Computed values

Q: What does LDA (VWN) give for HfSeTe in P3m1?
A: The electronic density of states near the Fermi level (within about 0.2 eV) is 0.206 states/eV per atom and the average Fermi velocity is 3.572 10⁵ m/s.

Q: What does DFT-LDA give for GeS in R3m?
A: The cell volume per atom is 18.7 Å³/atom.
Experimentally, GeS (Pnma) has a volume of 20.48 Å³/atom (diffraction).

Q: What does r²SCAN give for a P-on-B substitution (site 3 of 3) in omega-B₂W (1 in 32)?
A: The ΔE_sub is 4.73 eV.

Q: What does PBE+D3 give for a free-standing 2D crystal of AlGaO₃ in R3m (1 layer)?
A: The calculated lowest direct band-gap energy E_dir is 2.266 eV.
Measurements on AlGaO3 (alloy, R-3c) find a band gap of 6.45 eV (film, XPS energy-loss onset).

Q: What does WC give for N₆Nb₅Ta in P6̄m2?
A: The electronic density of states near the Fermi level (within about 0.4 eV) is 0.147 states/eV per atom.

Q: What does PET-OMat-S (machine-learned potential) give for GeO₄Si in P2₁?
A: The cell volume per atom is 15.5 Å³/atom.

Task: estimate the rev-vdW-DF2 result for a free-standing 2D crystal of Hf₂Se₆Ti in C2/m (1 layer).
Answer: formation enthalpy -1.19 eV per atom

Q: What does PBE+D3(BJ) give for a sheet of WMoTe4 in Pmn21 (1 layer)?
A: The mean nearest-neighbour distance is 2.741 angstrom, the z_max − z_min of the atomic positions is 4.173 angstrom, the unit-cell parameter a is 3.434 angstrom and the unit cell dimension b is 6.281 angstrom.